Computed values

compound	symmetry	case	functional	remark	result	expt.
Ge2Sn	No. 156	(0001)-plane biaxial strain: -0.75%	DFT (PBE)	-	strain normal to the (0001) plane 0.420 %	-
tantalum pentoxide	No. 139	-	DFT (PBE)	-	lattice constant a 5.292 Å; lattice constant c 9.628 Å; density 5.443 g/cm³; mean distance to the nearest neighbour 1.922 Å; shortest distance from Ta to another atom 1.899 Å	Ta2O5 (orthorhombic): density = 8 g/cm³
zinc selenide	No. 186	using the ZnS cell parameters	MACE-MPA-0+D3(BJ) (machine-learned potential)	without LO-TO splitting	top optical phonon 283 cm⁻¹	unstrained ZnSe (zinc blende, F-43m): highest zone-centre phonon = 205 cm⁻¹ (powder, 300 K, Raman scattering)
lanthanum gold cobalt antimonide La2AuCoSb4	No. 115	(001)-plane biaxial strain: -0.75%	DFT (LDA)	-	volume 23.9 Å³ per atom	-
silver tantalate	No. 167	-1.5% [0001] uniaxial strain	DFT (PBEsol)	without LO-TO splitting	top optical phonon 910 cm⁻¹	-
anatase hafnium oxide	-	-	vdW-DF	doubtful	hole mass (harmonic mean over directions) 1.868 m_e	-
WO3	P4/nmm	+1.5% biaxial strain in the (001) plane, other dimensions held	DFT (LDA)	doubtful	mean electron mass 0.24 electron masses	unstrained WO3 (P21/c): electron mass = 0.9 m_e (298 K, approximate value)
Rh-Co compound RhCo	No. 74	-	DFT (r2SCAN)	doubtful	calculated band gap 0.00 eV	-
titanium gallium arsenide Ti6GaAs	No. 187	-	DFT (PBEsol)	-	lattice constant a 5.607 Å; lattice constant c 4.559 Å; density 5.777 g/cm³; mean distance to the nearest neighbour 2.764 Å; shortest distance from Ga to its first shell of neighbours 2.786 Å; longest distance from Ga to its first shell of neighbours 2.804 Å	-
w-boron nitride	-	(11-20)-plane biaxial strain: +2%	PBEsol+D3(BJ)	without LO-TO splitting	top optical phonon 1098 cm⁻¹	unstrained BN (hexagonal, P63/mmc): highest zone-centre phonon = 1370 cm⁻¹ (Lorentz oscillator parameters from literature infrared data)
chromium tantalum sulfide CrTaS4	No. 187	(0001)-plane biaxial strain: +3%	rev-vdW-DF2	-	density of states within about 0.2 eV of the Fermi level 0.554 states/eV per atom; energy relative to the unstrained cell 23.06 meV/atom; mean in-plane stress, positive in tension 6.678 GPa	-
cesium hafnium tin iodide Cs4HfSnI12	No. 166	-	MS2	-	mean electron mass 0.51 electron masses	-
rubidium aluminate	No. 227	(111)-plane biaxial strain: -0.8%	PET-OMAD-S (machine-learned potential)	-	volume 16.1 Å³ per atom	unstrained RbAlO2 (Fd-3m): volume = 15.47 Å³/atom (diffraction)
trinickel silicide	No. 221	-	DFT (PBEsol)	-	density 8.178 g/cm³; mean distance to the nearest neighbour 2.447 Å; lattice constant a 3.461 Å; mean distance from the Si site to its 12 nearest neighbours 2.447 Å	density = 7.87 g/cm³, a = 3.505 Å (β1, L1_2, phase stable below 1040 C)
La-Pb compound La2Pb	No. 194	-	DFT (PBE)	-	volume 33.3 Å³ per atom	-
MoRu	P-6m2	-	DFT (PBEsol)	without LO-TO splitting	top optical phonon 162 cm⁻¹	-